DFT results

According to PET-OMAD-S (machine-learned potential), Pb2CSn [Ama2] (+1% biaxial strain in the (001) plane) has a ΔE vs. the undeformed cell of 1.430 meV/atom and a mean in-plane normal stress in the tension-positive convention of 0.867 GPa.
At the r2SCAN level, Y2MnRu2 [Immm] shows a unit-cell edge length a of 4.208 Å, a b of 5.576 Å, a cell length c of 8.601 Å, a calculated density of 7.157 g/cc and an average nearest-neighbour interatomic distance of 2.717 Å.
At the PBEsol level, RuFe2ZnC [P4/mmm] (at 5 gigapascals) shows a unit-cell edge length a of 3.736 Å, a cell length c of 3.944 Å, a calculated density of 8.752 g/cc, an average nearest-neighbour interatomic distance of 2.044 Å, a smallest first-neighbour distance of carbon of 1.868 Å and a maximum distance from C to its first-shell neighbors of 1.972 Å.
At the SevenNet-l3i5 (machine-learned potential) level, AuCd4 [I4/m] (in the unit cell of AuAg4) shows a C44 of 13.35 GPa, a ν_H of 0.448, a polycrystalline P-wave velocity of 3.640 km/s, a transverse acoustic velocity v_T in polycrystalline form of 1.117 km/s and a Θ_D (elastic) of 144.3 K.
At the r2SCAN+D3(BJ) level, SnSSe [P6_3mc] ((0001) biaxial strain, ε = +1%) shows a unit-cell edge length a of 3.779 Å, a calculated density of 5.085 g/cc, an average nearest-neighbour interatomic distance of 2.638 Å, a smallest first-neighbour distance of sulfur of 2.611 Å and a maximum distance from S to its first-shell neighbors of 2.611 Å.
At the SevenNet-0 (machine-learned potential) level, SrPdPO6 [P312] shows a lowest zone-centre optic mode frequency (negative when imaginary) of 115.3 1/cm.
At the HSE06 level, Ni4Co2AuIn3 [Pm] (-0.75% biaxial strain in the (001) plane) shows a magnetic moment of 0.6 μB per atom.
At the PET-OMat-S (machine-learned potential) level, ordered TiTa0.5Nb0.5Co2Al2 [Cm] ((001) biaxial strain, ε = -1.5%) shows a ΔE vs. the undeformed cell of 5.327 meV/atom and a mean in-plane normal stress in the tension-positive convention of -4.011 GPa.
At the r2SCAN level, ordered GaP0.5As0.375Sb0.125 [P3m1] (uniaxial [11-20] strain of +2%, laterally clamped) (remark: doubtful: the k-mesh, or the interpolation on it, may be too coarse) shows a smallest first-neighbour distance of antimony of 2.549 Å and a maximum distance from Sb to its first-shell neighbors of 2.656 Å.
According to mTASK, SrFeCr2O8 [P-3m1] ([11-20] axis strained uniaxially by -2%) has a magnetic moment of 0.3 μB per atom.
According to CHGNet 0.3.0 (machine-learned potential), Ca6CrSO7 [F-43m] has a G_H of 38.73 GPa, a modulus of elasticity (Hill average) of 99.41 GPa, a C11 of 144.5 GPa, a C12 of 42.47 GPa, a C44 of 32.16 GPa and a ν_H of 0.283.
At the r2SCAN level, Li3ClI2 [Imm2] (remark: doubtful) shows an effective mass of electrons of 0.42 m0.
According to r2SCAN, CdSnSi2O7 [C2] has an atomic volume of 12 Å^3/atom.
According to AK13, ordered Cd0.5Hg0.25Zn0.25Te [Cm] has an effective mass of electrons of 0.13 m0.
At the PBEsol level, CsLuZnF6 [P312] (on the lattice of CsScZnF6) shows a bulk modulus of 42 GPa.
At the HSE06 level, LaRh2O6 [P-31m] ((10-10) biaxial strain, ε = +2.4%) shows a magnetic moment of 0.3 μB per atom.
At the PBEsol level, Nb7C2N5 [Immm] (Immm ordered phase, 29% dissimilar pairs) shows a DOS within ~0.4 eV of E_F of 0.461 states/eV per atom and a relative energy taking the Immm atomic ordering with 48% unlike-species pairs as zero of 7.622 meV/atom.
At the HSE06 level, Ba2PdSe [R-3m] shows a C33 of 57.17 GPa, a C44 of 21.40 GPa, a ν_H of 0.287, a polycrystalline P-wave velocity of 3.331 km/s, a transverse acoustic velocity v_T in polycrystalline form of 1.819 km/s and a Θ_D (elastic) of 183.1 K.
According to r2SCAN+SOC, Nb2AlW12 [I4/m] (shear strain of +4.5% between the [110] and [001] directions) has a calculated band gap of 0.0 eV.
At the PET-OMat-S (machine-learned potential) level, CrCoPd6 [P4/mmm] (remark: not the ground state) shows an atomic volume of 15 Å^3/atom.
At the HSE06+D3(BJ) level, C24H16F4I2N2 [P-1] ([010] axis strained uniaxially by +1.2%) shows a calculated lowest direct band-gap energy E_dir of 4.251 eV and a directionally averaged hole effective mass (harmonic mean) of 3.098 m0.
According to MS0, BaAu2HfTe4 [I222] has a directionally averaged hole effective mass (harmonic mean) of 0.441 m0.
Measurements on unstrained BaYb2NiO5 (Immm) find a volume of 13.11 Å³/atom (diffraction). At the HSE06 level, BaYb2NiO5 [Immm] ([001] axis strained uniaxially by -0.75%) shows an atomic volume of 13 Å^3/atom.
At the HSE06 level, DyCuPb [P6_3mc] shows a calculated band gap of 0.0 eV.
In the lab, CrIr3 (Pm-3m) shows a = 3.801 Å (α', ordered Cu3Au type). According to r2SCAN, CrIr3 [Pm-3m] has a unit-cell edge length a of 3.806 Å, a calculated density of 18.94 g/cc, an average nearest-neighbour interatomic distance of 2.691 Å, a smallest first-neighbour distance of iridium of 2.691 Å and a maximum distance from Ir to its first-shell neighbors of 2.691 Å.
According to HSE06, wurtz-kesterite Ag2ZnSiS4 has an effective mass of electrons of 0.23 m0.
According to PBEsol+DMFT, CrRhPd6 [P4/mmm] ((110) biaxial strain, ε = -3%) has a largest paramagnetic-state d-shell local moment at long times of 4.056 μ_B and a largest equal-time local magnetic moment of any d shell of 4.194 μ_B.
According to HSE06, CoFe7 [Fm-3m] (in the unit cell of CoCu7) has a DOS within ~0.2 eV of E_F of 0.634 states/eV per atom, a spin polarization ratio near the Fermi energy of -63.08 % and a largest on-site spin moment of 3.158 μ_B.
At the r2SCAN+D3(BJ) level, PtSn2Nb2S10 [P-3m1] (at 2 gigapascals) shows a (V − V_0)/V_0 of -4.763 %.
At the PBEsol level, Cs4Li3AgTi2Te8 [C2] ((001) biaxial strain, ε = -2%) shows an atomic volume of 34 Å^3/atom.
At the HSE06 level, Ba2La2O5 [P4/mmm] (in the unit cell of Ba2Y2O5) shows an average nearest-neighbour interatomic distance of 2.368 Å and an average La-site bond length (5 nearest neighbors) of 2.222 Å.
At the HISS level, VNi [P4/mmm] shows a bulk modulus of 239 GPa.